DFT results

| compound | symmetry | case | method | remark | result | experiment |
|---|---|---|---|---|---|---|
| trigonal PbSi₅C₃Ge₃ | P3m1 | uniaxial [11̄00] strain of +2.25% | GFN1-xTB (tight binding) | - | mean density of states in a window of roughly ±0.4 eV centred on EF 0.103 states/eV per atom; elastic strain energy 3.120 meV/atom; uniaxial tensile stress (negative in compression) 2.434 GPa | - |
| hexagonal stannic oxide | P6₃/mmc | - | DFT (r2SCAN) | - | calculated Eg^dir 2.399 eV | SnO2 (P42/mnm): band gap 3.6 eV (n-type) |
| hexagonal aluminium nitride | P6₃/mmc | +1.5% [112̄0] uniaxial strain, lateral dimensions fixed | MEAM (force field) | - | elastic strain energy 2.954 meV/atom; uniaxial tensile stress (negative in compression) 6.841 GPa | - |
| α-Zr | P63/mmc | - | WC | without LO-TO splitting | highest-frequency Γ mode without LO–TO splitting 162 cm^-1 | - |
| hexagonal MoVS₄ | P6̄m2 | - | PBE+D3(BJ) | - | average volume per atom 16.8 Å^3/atom | - |
| Nb2V2CN3 | Imm2 | +3% uniaxial strain along [001] | DFT (r2SCAN) | - | cell length a 2.859 angstrom; lattice parameter b 11.00 angstrom; c-axis lattice parameter 5.116 angstrom; mass density 7.053 g cm⁻³; average nearest-neighbor distance 2.131 angstrom; distance from niobium to the closest atom in its first coordination shell 2.146 angstrom | - |
| tetragonal NbMoN₂ | P4/mmm | - | DFT (PBEsol) | - | mass density 8.833 g cm⁻³; average nearest-neighbor distance 2.166 angstrom; cell length a 3.068 angstrom; c-axis lattice parameter 4.332 angstrom; avg. NN distance at the Mo site (6 neighbors) 2.168 angstrom | - |
| tetragonal Au₂Cu₂BiSb | I4mm | - | DFT (PBE) | - | mean density of states in a window of roughly ±0.2 eV centred on EF 0.410 states/eV per atom | - |
| tetragonal Ca₂TiSnO₆ | P4/mmm | 12 GPa | DFT (r2SCAN) | - | cell length a 3.874 angstrom; c-axis lattice parameter 7.721 angstrom; mass density 4.911 g cm⁻³; average nearest-neighbor distance 2.063 angstrom; distance from tin to the closest atom in its first coordination shell 1.937 angstrom; d_max from Sn to its first coordination shell 1.993 angstrom | - |
| jadeite (NaAlSi₂O₆) | - | (001)-plane biaxial strain: -1.5% | DFT (PBE) | doubtful | reciprocal of the direction-averaged inverse hole effective mass 2.921 m_0 | - |
| PtCu2Al | Cmmm | - | SevenNet-l3i5 (machine-learned potential) | - | bulk modulus 152 GPa | - |
| rhombohedral YAl₃O₆ | R3 | - | DFT-LDA | doubtful | reciprocal of the direction-averaged inverse hole effective mass 1.067 m_0 | - |
| yavapaiite-type BaMoP₂O₈ | - | uniaxial [001] strain of +2% | PBEsol+U | - | maximum atom-resolved spin moment 1.543 Bohr magnetons | unstrained BaMoP2O8 (monoclinic yavapaiite-type, C2/m): ordered moment 1.42 μB (for Mo, 1.5 K, neutron powder diffraction) |
| monoclinic PtNi₇Si₈ | Cm | uniaxial [010] strain of +1.5% | DFT (PBE) | - | cell length a 11.33 angstrom; lattice parameter b 6.844 angstrom; c-axis lattice parameter 5.234 angstrom; mass density 6.797 g cm⁻³; average nearest-neighbor distance 2.305 angstrom; distance from platinum to the closest atom in its first coordination shell 2.383 angstrom | - |
| rhombohedral ordered Cd₀.₅Zn₀.₅S | R3m | - | DFT (PBEsol) | - | E_form -0.72 eV atom⁻¹ | - |
| monoclinic PbSi₂S | Cm | 3 GPa | DFT-LDA | - | mean density of states in a window of roughly ±0.4 eV centred on EF 0.276 states/eV per atom | - |
| monoclinic LiYO₂ | P2₁/c | -3.6% [010] uniaxial strain, lateral dimensions fixed | DFT (PBEsol) | - | elastic strain energy 10.98 meV/atom; uniaxial tensile stress (negative in compression) -7.541 GPa | - |
| cadmium selenochromite spinel | - | +2% [111] uniaxial strain, lateral dimensions fixed | DFT (PBE) | - | maximum atom-resolved spin moment 3.025 Bohr magnetons; elastic strain energy 2.940 meV/atom; uniaxial tensile stress (negative in compression) 2.127 GPa | - |
| tetragonal Cr₄Zr₄Si₇ | I4/mmm | - | DFT (PBE) | - | E_form -0.64 eV atom⁻¹ | - |
| hexagonal TaPbSe₂ | P6̄m2 | uniaxial [112̄0] strain of -1% | SevenNet-l3i5 (machine-learned potential) | without LO-TO splitting | highest-frequency Γ mode without LO–TO splitting 255 cm^-1 | - |
| rhombohedral SmLa | R3̄m | - | SevenNet-0 (machine-learned potential) | without LO-TO splitting | highest-frequency Γ mode without LO–TO splitting 68 cm^-1 | - |
| orthorhombic AgAuS | Cmcm | (001)-plane biaxial strain: -0.75% | PET-OMat-S+D3(BJ) (machine-learned potential) | - | average volume per atom 19.6 Å^3/atom | - |
| rhombohedral FeLa₂BiO₆ | R3̄ | +1.6% [11̄00] uniaxial strain, lateral dimensions fixed | DFT (r2SCAN) | - | maximum atom-resolved spin moment 4.091 Bohr magnetons; elastic strain energy 2.464 meV/atom; uniaxial tensile stress (negative in compression) 3.725 GPa | - |
| tetragonal TiTaRu₂ | P4/mmm | (001)-plane biaxial strain: -0.5% | PET-MAD-S 1.6 (machine-learned potential) | - | elastic strain energy 0.566 meV/atom; mean in-plane normal stress in the tension-positive convention -1.160 GPa | - |